SnSeS (P1, triclinic), 2D sheet, 2 layers / DFT (LDA) (remark: doubtful) / ionization potential: 6.6 eV
3R-molybdenum disulfide (R3m, rhombohedral), 2D sheet, 1 layer / vdW-DF2 / cleavage energy Ecl: 0.3 J/m²
NbMo3O8, 2D sheet / MACE-MPA-0 (machine-learned potential) (remark: doubtful: the cell and its end members may not have kept one structure) / ΔE_mix vs. isostructural 2D MoO2 and 2D NbO2: 6.619 meV per atom
carbon (R-3m, rhombohedral), 2D sheet, 3 layers / r²SCAN+rVV10 / cleavage energy Ecl: 0.4 J/m²
Sn2Ge2Te3Se, 2D sheet / r²SCAN+rVV10 (remark: doubtful) / electron affinity: 3.5 eV
VCrCl6 (R3) / rev-vdW-DF2 / volume per atom: 22 Å3/atom
Ga2SbBi (R3m, rhombohedral), (11-20)-oriented surface, 11.2 Å film / DFT-PBE / surface energy σ: 0.4 J/m²
hexagonal La2O3 (P-3m1), (0001) surface, 18.1 Å film / PBE+D3 / electron affinity: 1.5 eV [measured: La2O3 (P-3m1): electron affinity 1.9 eV]
ScBiSb2Se2Te4, 2D sheet / DFT-PBE (remark: doubtful) / ionization potential: 5.4 eV
anatase hafnium oxide, (001)-oriented surface, 13.2 Å film / DFT-PBEsol / ionization potential: 6.0 eV
rock-salt aluminum arsenide (Fm-3m, cubic) / r²SCAN+D3(BJ) / volume per atom: 18 Å3/atom [measured: AlAs (F-43m): volume 22.67 Å³/atom (diffraction)]
CdI2-type iron(II) bromide, substitutional antimony impurity at the iron site, 11.1% Sb / rev-vdW-DF2 / length of lattice vector a: 3.689 Å / lattice parameter c: 6.319 Å / average nearest-neighbor distance at the 6-coordinate dopant site: 2.792 Å / ΔV/V (per-atom volumes): 2.517 %
HfGeTe4 (Cmc21, orthorhombic), (110)-oriented surface, 7.7 Å film / HSE06@PBE / computed E_gap: 1.2 eV [measured: bulk HfGeTe4 (Cmc21): optical gap 0.6 eV (assuming an indirect gap, at room temperature, from a Tauc plot of absorption)]
NiAs-type platinum monobismuthide / DFT-PBEsol / DOS near EF (about ±0.4 eV): 0.478 states/eV per atom
WMoS3Se (Pm, monoclinic), 2D sheet, 1 layer / LAK (remark: doubtful) / ionization potential: 6.1 eV
2H-WSSe, 2D sheet, 3 layers / rev-vdW-DF2 / hole conductivity effective mass (directional harmonic mean): 1.199 m_0
TaSiAs (P4/nmm, tetragonal), substitutional gallium impurity at the silicon site, 1 in 8 / PET-OMAD-S (machine-learned potential) / energy of substitution: 0.5 eV
ScGaMgO4 (R3m), (11-20) surface, 8.3 Å film / DFT-PBEsol / computed E_gap: 3.1 eV
NiRuSi4 (P4/mmm, tetragonal) / DFT-r2SCAN / DOS near EF (about ±0.4 eV): 0.304 states/eV per atom
Ta2Te2SeS (P3m1, trigonal) / rev-vdW-DF2 / ΔHf: -0.6 eV per atom
TiNiGe (Pnma), (100) surface, 12.2 Å film / PET-OMat-S (machine-learned potential) / surface energy σ: 2.0 J/m²
GaAlN2 (P3m1, trigonal) / HSE06@PBE / computed E_gap: 4.2 eV
ε-Ag3Sn (Pmmn) / DFT-PBEsol / DOS near EF (about ±0.4 eV): 0.282 states/eV per atom
Al2PSb (R3m, rhombohedral), substitutional silicon impurity at the antimony site, 1 in 7 / DFT-r2SCAN / computed largest Eg near the Fermi energy: 0.633 eV / computed HOMO-LUMO energy gap ΔEHL: 0.000 eV
Cu6Zn (R-3m, rhombohedral), (11-20)-oriented surface, 3.8 Å film / PET-MAD-S 1.6 (machine-learned potential) / surface energy σ: 1.8 J/m²
Sn4Ge3 (C2/m), (110) surface, 8.0 Å film / DFT-PBEsol / workfunction: 4.2 eV
CaCd3C4O12 (P-1, triclinic) / MACE-MPA-0 (machine-learned potential) / ΔHf: -1.7 eV per atom
AlBN2 (P3m1, trigonal), (11-20)-oriented surface, 4.3 Å film / PW91 (remark: doubtful: it includes the strain energy of another functional's geometry) / surface energy σ: 1.6 J/m²
Mg3CdF8 (Pmmm, orthorhombic), neutral hydrogen interstitial defect, 36-atom cell, from the pure elements / DFT-PBE (remark: doubtful: it includes the strain energy of another functional's geometry) / defect formation enthalpy ΔHf: 2.5 eV
stishovite (silica), (001)-oriented surface, 16.2 Å film / DFT-r2SCAN / computed direct band gap: 3.357 eV [measured: bulk SiO2 (P42/mnm): optical gap 8.75 eV (single crystal, 290 K, optical absorption threshold)]
SnGe4Si (P3m1, trigonal), (11-20)-oriented surface, 6.1 Å film, hydrogen-capped / DFT-PBE / ionization potential: 4.7 eV
Hf3ZrW2N6 (R3, rhombohedral) / DFT-r2SCAN / DOS near EF (about ±0.4 eV): 0.370 states/eV per atom